Computed values

compound, space group, system, theory, remark, work function Φ [eV], observed
hexagonal NbTe₂, P6₃/mmc, "atomically thin sheet, N = 2 layers", HSE06+D3(BJ), doubtful, 5.3, -
Po, R-3m, "(11-20) surface, 11.9 Å film", HSE06, doubtful, 4.6, -
cubic NbW₂Mo, Fm3̄m, "(110) slab, 6.7-Å-thick slab", HSEsol+SOC, -, 4.9, -
Ni5Si, -, "(010) film, about 11 Å thick, with Co for the outermost Ni", HSE12s, doubtful, 4.0, -
monoclinic Ag₃Al, C2/c, "(001) slab, 9.4-Å-thick slab", PBEsol, -, 4.6, -
tetragonal CaY₂As₂, P4/mbm, "(100) slab, 11.6-Å-thick slab", HLE17, -, 3.9, -
ZrTi₂Sn₂S₁₀, -, "Bi_S center (next to 3 Ti) in a sheet, 1 of 30 replaced", LDA, doubtful, 5.6, -
Y2C, Fd-3m, "(001) surface, 7.7 Å film", r2SCAN, -, 2.8, "Y2C (R-3m): work function 2.9 eV (polycrystal, photoelectron spectroscopy)"
Sc₂PdSi₂, -, "(100)-oriented film, roughly 13 angstroms thick, using the ordered phase's crystallographic axes, outermost scandium atoms replaced by zirconium", PBEsol, -, 3.8, -
tetragonal V₇Si, I4/mmm, "(100) slab, 4.2-Å-thick slab", HSE06, -, 4.4, -
orthorhombic VS, Pnma, "(010) slab, 6.3-Å-thick slab", PBEsol, -, 4.5, -
tetragonal Hf₂VC₃, I4/mmm, "(110) slab, 4.5-Å-thick slab", r2SCAN, -, 3.2, -
hexagonal Ca₂Mg₆Y, P6/mmm, "(112̄0) slab, 13.6-Å-thick slab", optPBE-vdW, -, 3.7, -
tetragonal Pt₃Ag₂, I4/mmm, "(001) slab, 10.1-Å-thick slab", GAM, -, 4.2, -
orthorhombic Mg₂ScSn₃, Cmmm, "(010) slab, 14.3-Å-thick slab", HSE06, -, 3.8, -
hexagonal Pd₃In, P6₃/mmc, "(0001) slab, 15.9-Å-thick slab", MS-PBEl, -, 4.7, -